Computed values

DFT (LDA) predicts that B8 aluminum arsenide (ε_biax = +1.2% in the (0001) plane) (remark: without LO-TO splitting) has a highest optical phonon frequency at Γ of 406 cm⁻¹. Experimentally, unstrained AlAs (zinc blende, F-43m) has a highest zone-centre phonon of 363 cm⁻¹ (Raman).
DFT-PBEsol predicts that cubic perovskite MoBaO3 (remark: without LO-TO splitting) has a highest optical phonon frequency at Γ of 556 cm⁻¹.
DFT-PBEsol gives RbAgI2O6 (Pm) (on the lattice of RbKI2O6) (remark: without LO-TO splitting) a highest optical phonon frequency at Γ of 758 cm⁻¹.
DFT (r2SCAN) predicts that Sr4Sn2TeSe5 (C2/m) (on the lattice of Ca4Sn2TeSe5) (remark: without LO-TO splitting) has a highest optical phonon frequency at Γ of 200 cm⁻¹.
DFT (r2SCAN) predicts that Cu2GeS2Te (Imm2, No. 44) (+2% [010] uniaxial strain) (remark: without LO-TO splitting) has a highest optical phonon frequency at Γ of 355 cm⁻¹.
hybrid DFT (HSE06) predicts that α-Pd3Nb (ε_biax = -1.5% in the (110) plane) (remark: without LO-TO splitting) has a highest optical phonon frequency at Γ of 234 cm⁻¹.
optB88-vdW predicts that Sb3As (R-3m, No. 166) (remark: without LO-TO splitting) has a highest optical phonon frequency at Γ of 184 cm⁻¹.
PET-OMAD-S (machine-learned potential) gives Al4InSbAs4 (R3m, No. 160) (remark: without LO-TO splitting) a highest optical phonon frequency at Γ of 362 cm⁻¹.
DFT-PBEsol predicts that BiCuTe (Pmn21, No. 31) (remark: without LO-TO splitting) has a highest optical phonon frequency at Γ of 176 cm⁻¹.
hybrid DFT (HSE06) gives LiAuF4 (I4/mcm) (remark: without LO-TO splitting) a highest optical phonon frequency at Γ of 599 cm⁻¹.
PET-OMat-S (machine-learned potential) predicts that SrAg2GeS2Se2 (C2) (remark: without LO-TO splitting) has a highest optical phonon frequency at Γ of 355 cm⁻¹.
PET-MAD-S 1.6 (machine-learned potential) gives Cu3Rh2 (R-3m, No. 166) (ε_biax = +0.5% in the (0001) plane) (remark: without LO-TO splitting) a highest optical phonon frequency at Γ of 239 cm⁻¹.
DFT (r2SCAN) predicts that AgTiB (Cmcm, No. 63) (remark: without LO-TO splitting) has a highest optical phonon frequency at Γ of 846 cm⁻¹.
DFT-PBEsol predicts that Pt2YSc (P4/mmm, No. 123) (remark: without LO-TO splitting) has a highest optical phonon frequency at Γ of 258 cm⁻¹.
AM05 gives AgInSn2 (P4/mmm) (+6.75% shear strain between [100] and [001]) (remark: without LO-TO splitting) a highest optical phonon frequency at Γ of 124 cm⁻¹.
DFT (r2SCAN) predicts that GaIn3P3Sb (R3m, No. 160) (lattice parameters set to In3GaAs3Sb values) (remark: without LO-TO splitting) has a highest optical phonon frequency at Γ of 320 cm⁻¹.